First-principles data

Task: estimate the PET-MAD-S 1.6 (machine-learned potential) result for Sn3SSeTe (space group P3m1).
Answer: polycrystalline shear modulus in the Voigt-Reuss-Hill approximation 16.22 GPa, VRH Young's modulus 41.24 GPa, elastic constant C11 70.87 GPa, elastic constant C12 23.62 GPa, elastic constant C13 23.66 GPa and elastic constant C33 25.81 GPa

Task: estimate the GGA-PBEsol result for Cu1 Mg3 O4 (space group Pm-3m, cubic) (under biaxial strain of +0.5% in the (001) plane).
Answer: V/N 9.4 Å^3/atom

Q: What does GGA-PBE give for Ge4 Si3 Sn1 (space group Pmm2, orthorhombic) (under biaxial strain of +1% in the (001) plane) (remark: without LO-TO splitting)?
A: The highest-frequency Γ mode without LO–TO splitting is 384 cm⁻¹.

Q: What does GGA-PBE give for Ge1 Si1 Sn1 (space group Imm2, orthorhombic) (under biaxial strain of +0.8% in the (100) plane)?
A: The density of states within about 0.2 eV of the Fermi energy is 0.089 states/eV per atom, the energy relative to the unstrained structure is 1.247 meV per atom and the mean in-plane normal stress in the tension-positive convention is 0.920 GPa.

Q: What does revPBE give for a sheet of SnS (remark: doubtful)?
A: The electron effective mass is 0.90 mₑ.

Q: What does GGA-PBEsol give for C3 Ge1 Si4 (space group Cm, monoclinic)?
A: The lattice constant a is 10.99 angstrom, the unit cell dimension b is 3.170 angstrom, the c-axis lattice parameter is 5.797 angstrom, the crystal density is 3.684 g cm⁻³, the average nearest-neighbor distance ⟨d_NN⟩ is 1.948 angstrom and the β (conventional cell) is 99.44 °.

Task: estimate the MACE-MPA-0 (machine-learned potential) result for Zn2GaSc3O8 (space group R-3m).
Answer: ΔE_f -2.76 eV per atom

Task: estimate the r²SCAN+rVV10 result for B4 N7 Sc3 (space group Cm, monoclinic) (under an applied pressure of 2 GPa).
Answer: calculated E_gap 0.87 eV

Q: What does LAK give for Hf1 N3 Nb1 Ta1 (space group I4mm, tetragonal)?
A: The density of states within about 0.2 eV of the Fermi energy is 0.316 states/eV per atom.

Q: What does HSE06@PBE give for Ge4 S1 Se3 (space group Pm, monoclinic) (under biaxial strain of -1.6% in the (001) plane)?
A: The calculated E_gap is 0.97 eV.
Measurements on GeS0.25Se0.75 (alloy, Pnma) find a band gap of 1.27 eV (nanostructure, diffuse reflectance).

Q: What does GW (G₀W₀@PBEsol) give for tetragonal GeO2 (-1.5% axial strain in the [001] direction)?
A: The calculated lowest direct band-gap energy E_dir is 3.878 eV.
As measured, unstrained GeO2 (rutile, P42/mnm) has a band gap of 4.6 eV.

Task: estimate the r²SCAN result for Ca1 O6 Pb1 Sn2 (space group P4/mmm, tetragonal) (remark: without LO-TO splitting).
Answer: highest-frequency Γ mode without LO–TO splitting 801 cm⁻¹

Task: estimate the revPBE result for face-centered cubic Ni.
Answer: density of states within about 0.2 eV of the Fermi energy 1.709 states/eV per atom, average electron speed at the Fermi level 2.773 10⁵ m/s, spin polarization near the Fermi level -79.22 %, polycrystalline shear modulus in the Voigt-Reuss-Hill approximation 91.56 GPa, VRH Young's modulus 235.9 GPa and elastic constant C11 261.9 GPa
In experiments on it, the shear modulus is 77 GPa (annealed), the Young's modulus is 207 GPa and the C11 is 246.5 GPa (cubic, single crystal, 298 K).

Task: estimate the GGA-PBE result for Co3 Li2 Nb1 O8 (space group R-3m, rhombohedral) (-1% axial strain in the [1-100] direction) (remark: doubtful).
Answer: hole effective mass (harmonic mean over directions) 2.658 mₑ

Q: What does revPBE give for Cs1 I1 K1 N1 O8 (space group I-4m2, tetragonal) (remark: doubtful: the average over energy may be far from the value at the Fermi level itself, and can even change the other way)?
A: The density of states within about 0.4 eV of the Fermi energy is 0.639 states/eV per atom.

Q: What does HSE06@PBE give for wurtzite MgTe (initial structure: wurtzite)?
A: The calculated lowest direct band-gap energy E_dir is 3.136 eV.
In experiments on MgTe (P63mc), the band gap is 3.49 eV (β, wurtzite, direct).

Task: estimate the SCAN result for Hf1 Ir1 O8 Ru2 (space group Pmmm, orthorhombic) (remark: doubtful: it includes the strain energy of another functional's geometry).
Answer: ΔE_f -1.75 eV per atom

Q: What does SevenNet-0 (machine-learned potential) give for Cd2SeSO8 (space group Amm2)?
A: The bulk elastic modulus is 50 GPa.

Q: What does PBE+D3(BJ) give for InGaZnO4 (space group R3m)?
A: The electron effective mass is 0.19 mₑ.
Experimentally, InGaZnO4 (amorphous) has an electron mass of 0.34 m_e.

Q: What does GGA-PBE give for Mn3 N1 Sn1 (space group R-3m, rhombohedral) (biaxially strained by +2.4% in the (0001) plane, cell otherwise fixed)?
A: The magnetic moment is 0.00 μB/atom.
In the lab, unstrained Mn3 N1 Sn1 (perovskite, Pm-3m) shows a saturation moment per atom of 0.396 μB (ferromagnetic, per Mn atom).

Q: What does GGA-PBE give for Li1 Pt7 (space group Fm-3m, cubic)?
A: The V/N is 15.1 Å^3/atom.
In experiments on it, the volume is 14.41 Å³/atom (diffraction).

Q: What does SevenNet-0+D3(BJ) (machine-learned potential) give for Hf1 O4 Zr1 (space group I-4m2, tetragonal)?
A: The elastic constant C44 is 24.23 GPa.

Q: What does r²SCAN give for Pt1 Se8 Ta2 W1 (space group P3m1, trigonal)?
A: The density of states within about 0.4 eV of the Fermi energy is 0.491 states/eV per atom.

Task: estimate the r²SCAN result for Ba2SnTiO6 (space group Amm2) (+1% uniaxial strain along [001]).
Answer: electron effective mass 0.47 mₑ